Computed values

[HSE06+D3(BJ)] InTe in R3m, -4.5% biaxial strain in the (0001) plane: calculated smallest direct gap = 1.918 eV, energy relative to the unstrained cell = 32.76 meV/atom, mean in-plane stress, positive in tension = -3.755 GPa; vs experiment: unstrained InTe (I4/mcm): band gap = 0.22 eV (polycrystal, optical absorption)
[DFT (PBEsol)] Na4HF3 in Pm-3m: calculated smallest direct gap = 5.326 eV
[hybrid DFT (HSE06)] orthorhombic AlGa₂P₂As in Imm2, #44: calculated smallest direct gap = 2.508 eV
[QSGW] tetragonal MgCaK₂P₂ in P-4m2, #115: calculated smallest direct gap = 2.951 eV
[optB86b-vdW] tetragonal Ba₄H₄At₃I in I4mm, #107: calculated smallest direct gap = 2.629 eV
[TASK] SnGeO4 in Pmmm, +4.5% uniaxial strain along [100]: calculated smallest direct gap = 2.030 eV
[hybrid DFT (HSE06)] palmierite-type V₂Sr₃O₈, (10-10) plane strained biaxially by +3%, remaining dimensions unchanged: calculated smallest direct gap = 5.388 eV; vs experiment: unstrained V2Sr3O8 (R-3m): band gap = 3.45 eV (powder, 295 K, UV-visible diffuse reflectance)
[DFT (PBEsol)] beta-cristobalite-type GeO₂ in I-42d, #122, +2.4% uniaxial strain parallel to [001]: calculated smallest direct gap = 3.991 eV; vs experiment: unstrained GeO2 (rutile, P42/mnm): band gap = 4.68 eV (10 K, optical absorption)